{"formula": "ZnMg₄Se₅", "sg": "R3̄m, no. 166", "xc": "LDA", "volume per atom [A^3/atom]": 19.7}
{"formula": "MgZnO2", "sg": "R3m", "case": "-1% biaxial strain in the (0001) plane", "xc": "rigid-ion Morse (force field)", "volume per atom [A^3/atom]": 11.7}
{"formula": "HgLi₂SiSe₄", "sg": "I4̄, no. 82", "xc": "HSE06", "volume per atom [A^3/atom]": 24.4}
{"formula": "B3N2P", "sg": "Imm2", "case": "+1.2% biaxial strain in the (100) plane", "xc": "AM05", "volume per atom [A^3/atom]": 7.8}
{"formula": "VNbTi₄Si₄", "sg": "P4/m, no. 83", "xc": "PBEsol", "volume per atom [A^3/atom]": 14.6}
{"formula": "ZnFeLu₂O₆", "sg": "R3̄, no. 148", "xc": "MACE-MPA-0 (machine-learned potential)", "volume per atom [A^3/atom]": 11.8}
{"formula": "chalcopyrite MgSiN2", "sg": "I-42d", "case": "at 5 GPa", "xc": "PBEsol", "volume per atom [A^3/atom]": 10.3}
{"formula": "GaBNP", "sg": "Pmc2₁, no. 26", "case": "[100] axis strained uniaxially by -3.6%", "xc": "r2SCAN", "volume per atom [A^3/atom]": 11.5}
{"formula": "Cu2GeS2Se", "sg": "Imm2", "xc": "PBEsol", "volume per atom [A^3/atom]": 19.0}
{"formula": "Li₂KRbSe₂", "sg": "P4mm, no. 99", "xc": "MS1", "volume per atom [A^3/atom]": 25.9}
{"formula": "AgSi", "sg": "P2₁/m, no. 11", "xc": "r2SCAN+D3(BJ)", "volume per atom [A^3/atom]": 17.1}
{"formula": "aluminum arsenide", "case": "[110] axis strained uniaxially by -1.5%", "xc": "CHGNet 0.3.0 (machine-learned potential)", "volume per atom [A^3/atom]": 23.5, "experiment": "unstrained AlAs (F-43m): volume = 22.67 Å³/atom (diffraction)"}
{"formula": "α-cristobalite germanium dioxide", "sg": "P4₁2₁2, no. 92", "case": "(100) biaxial strain, ε = -0.5%", "xc": "rev-vdW-DF2", "volume per atom [A^3/atom]": 14.5, "experiment": "unstrained GeO2 (P42/mnm): volume = 9.23 Å³/atom (diffraction)"}
{"formula": "Ga₂Bi₂SrO₇", "sg": "R32, no. 155", "xc": "PBEsol", "volume per atom [A^3/atom]": 17.2}
{"formula": "Pb₃SnTe₄", "sg": "Pm3̄m, no. 221", "xc": "rVV10+SOC", "volume per atom [A^3/atom]": 35.3}
{"formula": "2H-tungsten disulfide", "sg": "P6₃/mmc, no. 194", "case": "(0001) biaxial strain, ε = +2%", "xc": "PET-OMAD-S+D3(BJ) (machine-learned potential)", "volume per atom [A^3/atom]": 17.1, "experiment": "unstrained WS2 (P63/mmc): volume = 17.68 Å³/atom (diffraction)"}
{"formula": "AgPt", "sg": "Fddd, no. 70", "xc": "EAM (force field)", "volume per atom [A^3/atom]": 15.2}
{"formula": "CdCu₂GeTe₄", "sg": "I4̄2m, no. 121", "xc": "MN15", "volume per atom [A^3/atom]": 28.5}
{"formula": "2H-silicon carbide", "sg": "P6₃mc, no. 186", "xc": "rSCAN", "volume per atom [A^3/atom]": 10.3, "experiment": "volume = 10.34 Å³/atom (diffraction)"}
{"formula": "L10 ZnPt", "sg": "P4/mmm", "xc": "PBEsol", "volume per atom [A^3/atom]": 14.0, "experiment": "volume = 14.40 Å³/atom (diffraction)"}
{"formula": "BaSrGa2Si2", "sg": "P4mm", "xc": "HISS", "volume per atom [A^3/atom]": 26.3}
{"formula": "ZnAu₂SiTe₄", "sg": "I4̄2m, no. 121", "xc": "optB88-vdW", "volume per atom [A^3/atom]": 30.9}
{"formula": "PbCaTe₂", "sg": "Cmmm, no. 65", "xc": "PBEsol", "volume per atom [A^3/atom]": 32.5}
{"formula": "strontium sulfate", "sg": "I4₁/amd, no. 141", "xc": "LDA", "volume per atom [A^3/atom]": 13.4, "experiment": "SrSO4 (Pnma): volume = 12.78 Å³/atom (diffraction)"}